compound; space group; case; theory; remark; result; measured
SnSi2O6; C222; +1% [010] uniaxial strain; PBEsol; -; volume 16.3 Å³ per atom; -
Cd5HgS3Te3; P3m1; under biaxial strain of +1% in the (11-20) plane; PBE; -; volume 31.4 Å³ per atom; -
TaNbC2; R-3m; -; PET-OMat-S (machine-learned potential); -; volume 11.3 Å³ per atom; -
TbAg2Ga; Fm-3m; -; PET-OMat-S (machine-learned potential); -; formation energy -0.32 eV per atom; -
Pb2ZrTiO6; Pmm2; +2.25% biaxial strain in the (010) plane, other dimensions held; LDA; -; "energy relative to the unstrained cell 10.94 meV/atom; mean in-plane stress, positive in tension 5.464 GPa"; -
caesium germanium iodide; R3m; -; HSE06@PBE; -; computed band gap 1.30 eV; band gap = 1.63 eV
fluorite-type cobalt disilicide; Fm-3m; under biaxial strain of -4.5% in the (001) plane; r2SCAN; -; volume 12.1 Å³ per atom; unstrained CoSi2 (Fm-3m): volume = 12.87 Å³/atom (diffraction)
GaScO3; R3m; -; HSE06; -; computed band gap 3.70 eV; -
ScLuAl2O6; P21/c; -; SCAN; -; formation energy -3.44 eV per atom; -
MnTe2; Pa-3; -; PBEsol; -; net magnetic moment 1.07 μB per atom; -
IrAg2CuAl2; P-4m2; -; PBEsol; -; volume 17.5 Å³ per atom; -
MgZnO2; Pm; under biaxial strain of -0.75% in the (001) plane; PBE; -; "hole mass (harmonic mean over directions) 1.079 m_e; energy relative to the unstrained cell 0.838 meV/atom; mean in-plane stress, positive in tension -1.325 GPa"; -
Pb3Zr2SnO9; Pm; -; r2SCAN; -; hole mass (harmonic mean over directions) 0.829 m_e; -
Sn2GeSeTe2; P3m1; -; PBEsol; without LO-TO splitting; highest zone-center phonon frequency 157 cm⁻¹; -
LaCrGe3; P63/mmc; under biaxial strain of +1.5% in the (10-10) plane; PBEsol; -; "lattice constant c 5.737 Å; density 7.215 g/cm³; mean distance to the nearest neighbour 2.603 Å; shortest distance from Ge to its first shell of neighbours 2.477 Å; longest distance from Ge to its first shell of neighbours 2.646 Å; strain normal to the (10-10) plane -0.758 %"; unstrained LaCrGe3 (P63/mmc): a = 6.198, c = 5.765 Å (polycrystal, 295 K, powder X-ray diffraction)
Lu2GaAlO6; R3; -; MACE-MPA-0 (machine-learned potential); -; "shear modulus (Hill average) 76.77 GPa; Young's modulus (Hill average) 196.7 GPa; elastic constant C11 312.1 GPa; elastic constant C12 153.8 GPa; elastic constant C13 80.65 GPa; elastic constant C33 179.2 GPa"; -
Ga2AlPAs2; Imm2; under biaxial strain of +0.5% in the (001) plane; HSE06@PBE; -; computed smallest direct gap 1.803 eV; -
CdZnS2; R3m; -; PBE; -; volume 22.9 Å³ per atom; -
Fe2PtNi; Cmmm; -3% [001] uniaxial strain; PBE; -; "density of states within about 0.2 eV of the Fermi level 0.637 states/eV per atom; mean Fermi velocity 4.270 10⁵ m/s; spin polarisation near the Fermi level -42.00 %; largest spin moment on one atom 2.727 μB; energy relative to the unstrained cell 13.03 meV/atom; uniaxial stress, positive in tension -11.32 GPa"; -
CuTaCo2; P4/mmm; -; SevenNet-0 (machine-learned potential); -; lowest optical phonon at the zone centre (negative if imaginary) 125.7 cm⁻¹; -
caesium nickel chloride; P63/mmc; -; MACE-MPA-0+D3(BJ) (machine-learned potential); -; volume 26.8 Å³ per atom; volume = 25.93 Å³/atom (100 K, diffraction)
Zn7S5Se2; I-4m2; +1.12% shear strain between [001] and [100]; PBEsol; -; "mean distance to the nearest neighbour 2.341 Å; shortest distance from Se to its first shell of neighbours 2.413 Å; longest distance from Se to its first shell of neighbours 2.423 Å"; -
NiAs-type molybdenum mononitride; P63/mmc; under uniaxial strain of -4.5% in the [1-100] direction, other dimensions fixed; PBEsol; -; "density of states within about 0.2 eV of the Fermi level 0.477 states/eV per atom; mean Fermi velocity 6.871 10⁵ m/s"; -
Ba3Ti2SnO9; Cmmm; -; r2SCAN; -; formation energy -3.09 eV per atom; -
Ca3PSb; Pmm2; under biaxial strain of -2.25% in the (010) plane; PBE; -; computed band gap 0.24 eV; -
LaPd2As2; I4/mmm; +1% biaxial strain in the (001) plane; PBE; without LO-TO splitting; highest zone-center phonon frequency 230 cm⁻¹; -
PbSnTi2O6; P4/mmm; with the lattice vectors of PbSnZr2O6; revTPSS; doubtful; hole mass (harmonic mean over directions) 0.481 m_e; -
Mo4S7Se; P3m1; at 2 GPa; PBE+D3(BJ); -; mean electron effective mass 0.58 electron masses; -
V3Mn3Sn2; Pm; -1% uniaxial strain along [010]; PBE; doubtful; "density of states within about 0.2 eV of the Fermi level 0.687 states/eV per atom; spin polarisation near the Fermi level 10.56 %; largest spin moment on one atom 2.255 μB"; -
Ba3GeO4; Pm-3m; -; PBEsol; -; elastic constant C44 33.77 GPa; -
tantalum(IV) telluride; -; freestanding sheet, with the lattice vectors of PtTe2; WC; -; density of states within about 0.2 eV of the Fermi level 0.808 states/eV per atom; -
Co4AgCu3; I4/mmm; +0.8% [001] uniaxial strain; LDA; -; "density of states within about 0.2 eV of the Fermi level 1.051 states/eV per atom; spin polarisation near the Fermi level -72.99 %; largest spin moment on one atom 1.751 μB"; -